First-principles data

- Sc<sub>2</sub>IrAg (P4/mmm): MACE-MPA-0 (machine-learned potential) (remark: without LO-TO splitting) highest phonon wavenumber at q = 0 (without LO–TO splitting) 232 cm-1
- ordered RuCuZn<sub>1.5</sub>Cd<sub>0.5</sub> (Fmmm): HSE06 (remark: without LO-TO splitting) highest phonon wavenumber at q = 0 (without LO–TO splitting) 278 cm-1
- CuAg<sub>2</sub>Al (I4/mmm): PET-MAD-S 1.6 (machine-learned potential) (remark: without LO-TO splitting) highest phonon wavenumber at q = 0 (without LO–TO splitting) 249 cm-1
- ScAgO<sub>2</sub> (P6<sub>3</sub>/mmc), at 16 GPa: PET-OMAD-S (machine-learned potential) (remark: without LO-TO splitting) highest phonon wavenumber at q = 0 (without LO–TO splitting) 756 cm-1
- ordered GaTe<sub>0.125</sub>Se<sub>0.875</sub> (P3m1), +0.75% uniaxial strain along [11-20]: rVV10 (remark: without LO-TO splitting) highest phonon wavenumber at q = 0 (without LO–TO splitting) 283 cm-1
- SrPd2P4 (I4/mmm): PBEsol (remark: without LO-TO splitting) highest phonon wavenumber at q = 0 (without LO–TO splitting) 521 cm-1
- Ca2AuGa3 (Cm), -1.6% uniaxial strain along [001]: r²SCAN (remark: without LO-TO splitting) highest phonon wavenumber at q = 0 (without LO–TO splitting) 220 cm-1
- Mg2SSe (I-42d): PET-OMAD-S (machine-learned potential) (remark: without LO-TO splitting) highest phonon wavenumber at q = 0 (without LO–TO splitting) 328 cm-1
- MgCd<sub>2</sub>S<sub>2</sub>Se (Imm2), at 2 GPa: HSE06 (remark: without LO-TO splitting) highest phonon wavenumber at q = 0 (without LO–TO splitting) 350 cm-1
- Sc6YGaO12 (R-3): r²SCAN (remark: without LO-TO splitting) highest phonon wavenumber at q = 0 (without LO–TO splitting) 652 cm-1
- TaW<sub>3</sub> (Immm): EAM (force field) (remark: without LO-TO splitting) highest phonon wavenumber at q = 0 (without LO–TO splitting) 219 cm-1
- ordered ZnGe<sub>0.5</sub>Si<sub>0.5</sub>N<sub>2</sub> (I-42m): PBEsol (remark: without LO-TO splitting) highest phonon wavenumber at q = 0 (without LO–TO splitting) 778 cm-1
- W<sub>3</sub>NbC<sub>2</sub>Si<sub>2</sub> (P3m1): PET-OMat-S (machine-learned potential) (remark: without LO-TO splitting) highest phonon wavenumber at q = 0 (without LO–TO splitting) 603 cm-1
- TaMo<sub>5</sub> (P-3m1): EAM (force field) (remark: without LO-TO splitting) highest phonon wavenumber at q = 0 (without LO–TO splitting) 253 cm-1
- MgTaAu2 (P4/mmm): PBEsol (remark: without LO-TO splitting) highest phonon wavenumber at q = 0 (without LO–TO splitting) 244 cm-1
- AgLiSn<sub>2</sub>Br<sub>6</sub> (R3): r²SCAN (remark: without LO-TO splitting) highest phonon wavenumber at q = 0 (without LO–TO splitting) 213 cm-1
- MoNiAl<sub>2</sub> (Fm-3m): MACE-MPA-0 (machine-learned potential) (remark: without LO-TO splitting) highest phonon wavenumber at q = 0 (without LO–TO splitting) 327 cm-1
- orthorhombic SiSe<sub>2</sub>, at 1 GPa: r²SCAN+D3(BJ) (remark: without LO-TO splitting) highest phonon wavenumber at q = 0 (without LO–TO splitting) 510 cm-1; vs lab value: SiSe2 (bulk chain structure of edge-sharing tetrahedra, Ibam) at ambient pressure: highest zone-centre phonon = 515 cm⁻¹ (Raman)
- Pd<sub>2</sub>B (Pnnm), -1.2% biaxial strain in the (100) plane: PET-MAD-S 1.6 (machine-learned potential) (remark: without LO-TO splitting) highest phonon wavenumber at q = 0 (without LO–TO splitting) 576 cm-1
- Pb<sub>3</sub>CdS<sub>2</sub>Se<sub>2</sub> (R3m), +1.2% shear strain between [11-20] and [1-100]: r²SCAN (remark: without LO-TO splitting) highest phonon wavenumber at q = 0 (without LO–TO splitting) 234 cm-1
- CaLaAsTe (R3m): r²SCAN (remark: without LO-TO splitting) highest phonon wavenumber at q = 0 (without LO–TO splitting) 202 cm-1
- In<sub>6</sub>WO<sub>12</sub> (R-3), +3% biaxial strain in the (0001) plane: r²SCAN+D3(BJ)-ATM (remark: without LO-TO splitting) highest phonon wavenumber at q = 0 (without LO–TO splitting) 818 cm-1
- Co<sub>4</sub>PdPt<sub>3</sub> (I4/mmm): EAM (force field) (remark: without LO-TO splitting) highest phonon wavenumber at q = 0 (without LO–TO splitting) 266 cm-1
- NbRh2Cu (Fm-3m): SevenNet-l3i5 (machine-learned potential) (remark: without LO-TO splitting) highest phonon wavenumber at q = 0 (without LO–TO splitting) 165 cm-1
- IrSF (P3m1), at 2 GPa: rVV10 (remark: without LO-TO splitting) highest phonon wavenumber at q = 0 (without LO–TO splitting) 450 cm-1
- tetragonal rutile VO<sub>2</sub>, +2% uniaxial strain along [110]: PBEsol (remark: without LO-TO splitting) highest phonon wavenumber at q = 0 (without LO–TO splitting) 678 cm-1; vs lab value: unstrained VO2 (low-temperature phase, P21/c): highest zone-centre phonon = 710 cm⁻¹ (infrared-active, E perpendicular to a_m, infrared spectroscopy)
- TiZn<sub>2</sub> (P-62m): SevenNet-0 (machine-learned potential) (remark: without LO-TO splitting) highest phonon wavenumber at q = 0 (without LO–TO splitting) 225 cm-1
- FeSi (Pm-3m), -1% biaxial strain in the (110) plane: CHGNet 0.3.0 (machine-learned potential) (remark: without LO-TO splitting) highest phonon wavenumber at q = 0 (without LO–TO splitting) 107 cm-1; vs lab value: unstrained FeSi (cubic, P213): highest zone-centre phonon = 466 cm⁻¹ (single crystal, 20 K, infrared reflectivity with Kramers-Kronig analysis)
- Cd<sub>3</sub>HgZn<sub>2</sub>Se<sub>6</sub> (P3m1): PBEsol (remark: without LO-TO splitting) highest phonon wavenumber at q = 0 (without LO–TO splitting) 226 cm-1
- CaAl<sub>2</sub>O<sub>4</sub> (P2<sub>1</sub>/m), -2.4% uniaxial strain along [100]: PBEsol (remark: without LO-TO splitting) highest phonon wavenumber at q = 0 (without LO–TO splitting) 725 cm-1
- HfAg<sub>2</sub> (P4/nmm), at 5 GPa: HSE06 (remark: without LO-TO splitting) highest phonon wavenumber at q = 0 (without LO–TO splitting) 177 cm-1
- SrLaAg<sub>2</sub>Sb<sub>2</sub> (P-3m1): PET-MAD-S 1.6 (machine-learned potential) (remark: without LO-TO splitting) highest phonon wavenumber at q = 0 (without LO–TO splitting) 155 cm-1